Simulation summary

Ag<sub>2</sub>Ca<sub>3</sub>Ba<sub>2</sub> (space group C2/m), (001) facet, 8.8 Å thin film by rev-vdW-DF2 → surface energy per unit area 0.5 J/m2
Ag<sub>4</sub>Au<sub>5</sub> (space group I4/mmm), Hg<sub>Au</sub> center (next to 4 Ag and 8 Au), sublattice concentration 1/15 by DFT-r2SCAN (remark: doubtful) → energy of substitution 0.3 eV
Cs3LaI6 (space group P42/m), Sr substituting for La, 1 in 4 by SevenNet-0 (machine-learned potential) → energy of substitution 0.5 eV
Ni<sub>3</sub>W (space group I4/mmm), (100) facet, 7.1 Å thin film by DFT-PBEsol → mean density of states in a window of roughly ±0.2 eV centred on E<sub>F</sub> 0.718 states/eV per atom
β-Lu<sub>2</sub>Si<sub>2</sub>O<sub>7</sub>, Li<sub>Si</sub> center, sublattice concentration 1/6 by AM05 → calculated widest band gap in the vicinity of the Fermi level 4.098 eV, calculated highest occupied to lowest unoccupied eigenvalue gap 0.000 eV [experiment: undoped Lu2Si2O7 (C2/m): optical gap = 7.15 eV (10 K, exciton peak in synchrotron VUV luminescence excitation)]
PtCuCaO<sub>4</sub> (space group Imma), neutral v<sub>Cu</sub> center, 28-atom supercell, referenced to the pure elements by DFT-PBEsol → energy of formation 1.1 eV
Al<sub>2</sub>Mn<sub>2</sub>V<sub>3</sub> (space group R-3m) by PBEsol+DMFT → largest paramagnetic-state d-shell local moment at long times 0.538 μ_B, maximum instantaneous local moment of a d shell 2.010 μ_B, quasiparticle mass renormalization 1.542
Au3In2Sb (space group Cmcm) by MGGAC → mean density of states in a window of roughly ±0.4 eV centred on E<sub>F</sub> 0.334 states/eV per atom
In4As3Sb (space group P-4m2), Sn substituting for As (site 2 of 2), 1 in 12 by DFT-HSE06 (remark: doubtful: it includes the strain energy of another functional's geometry) → energy of substitution 1.7 eV
ZrFeNi4 (space group F-43m), Pt substituting for Ni, 1 in 16 by AM05 (remark: doubtful: it includes the strain energy of another functional's geometry) → energy of substitution -0.4 eV
Cu<sub>7</sub>Si (space group Fm-3m), As<sub>Si</sub> center, sublattice concentration 1/4 by DFT-PBEsol → mean density of states in a window of roughly ±0.4 eV centred on E<sub>F</sub> 0.287 states/eV per atom
Ag<sub>3</sub>Y<sub>3</sub>Si<sub>2</sub>Ge (space group P-62m) by DFT-r2SCAN → volume per atom 20 Å³/atom